Calculated properties

TiNb₃ [P4/mmm] | MS-B86bl | density of states within about 0.4 eV of the Fermi level: 1.528 states/eV per atom
Ca₂IrZn₆ [P-3m1] | LDA+SOC | formation energy: -0.32 eV per atom
NbIr₇ [Fm-3m], Va_Ir[0] center (next to 12 Ir), 32-atom host supercell | PBEsol | density of states within about 0.4 eV of the Fermi level: 0.758 states/eV per atom
BaAu₃Si(100) surface [I4mm], 9.3-Å-thick slab | PET-OMat-S (machine-learned potential) | surface energy: 0.56 J/m²
Ba2Zr3O8 [C2/m] | MACE-MPA-0+D3(BJ) (machine-learned potential) | shear modulus (Hill average): 36.17 GPa | Young's modulus (Hill average): 96.99 GPa | Poisson's ratio (Hill average): 0.341 | longitudinal speed of sound in a polycrystal: 5.412 km/s | transverse speed of sound in a polycrystal: 2.660 km/s | elastic Debye temperature: 346.6 K
chalcopyrite copper aluminum sulfide, Co_Al center, 1 in every 8 substituted | HSE06 | computed widest gap near the Fermi level: 2.240 eV | computed gap between filled and empty levels: 0.000 eV | net spin moment of the cell: 2 μB | largest spin moment on one atom: 2.480 μB; vs expt.: undoped CuAlS2 (I-42d): band gap 3.49 eV (300 K, optical)
Mg3Y4Ir [P4/mmm], Sc substituting for Y (14-fold site), 1 in 16 | r2SCAN | density of states within about 0.4 eV of the Fermi level: 0.756 states/eV per atom
Y₄PtIn₃, (110)-oriented slab, thickness ≈ 10 Å, indices referred to the ordered cell | r2SCAN | computed band gap: 0.00 eV